SnAu$_{2}$Mn [Fm$\bar{3}$m, #225] by LDA → formation energy 0.11 eV/atom
NbCo6Ag5 [Cmmm] by SevenNet-l3i5 (machine-learned potential) → formation energy 0.32 eV/atom
TaHf$_{3}$Se$_{8}$ [R$\bar{3}$m, #166] by LDA (remark: doubtful: it includes the strain energy of another functional's geometry) → formation energy -1.18 eV/atom
GaNi$_{8}$Ge$_{2}$ [Immm, #71] by HSE06 → calculated band gap 0.00 eV
Sn$_{4}$CuNi$_{2}$Co [P3m1, #156], applied [0001]–[11$\bar{2}$0] shear of +2.25% by PBEsol → density of states N(E) averaged over approximately E$_{F}$ ± 0.2 eV 0.584 states/eV per atom, E(ε) − E(0) 2.020 meV atom⁻¹, shear stress τ 1.697 GPa
TaHfSe$_{4}$ [P$\bar{3}$m1, #164] by r2SCAN+rVV10 → incompressibility 39 GPa
CeCu2Si2 [I4/mmm], at 12 GPa by MACE-MPA-0 (machine-learned potential) → mean atomic volume 15.1 A^3/atom [observed: CeCu2Si2 (I4/mmm) at ambient pressure: volume = 16.59 Å³/atom (198 K, diffraction)]
Ti5Zn3 [Cmmm] by r2SCAN → volumetric mass density 5.753 g/cm3, average nearest-neighbor distance 2.784 angstrom, lattice constant a 7.717 angstrom, b-axis length 8.063 angstrom, c-axis length 4.040 angstrom, ⟨d$_{NN}$⟩ (Zn site, 12-fold coordination) 2.814 angstrom
tetragonal lead tungstate, uniaxial strain ∥ [001]: +1% by SevenNet-l3i5 (machine-learned potential) → mean atomic volume 15.8 A^3/atom [observed: unstrained PbWO4 (I41/a): volume = 14.89 Å³/atom (diffraction)]
GaTaZrC [P$\bar{6}$m2, #187] by r2SCAN → formation energy -0.71 eV/atom
CoSb2-type iridium pernitride, uniaxial strain ∥ [010]: -0.5% by PBEsol → average electron effective mass 1.40 m₀
Bi$_{4}$Ag$_{3}$La$_{3}$ [I$\bar{4}$3d, #220] by PBEsol → formation energy -0.68 eV/atom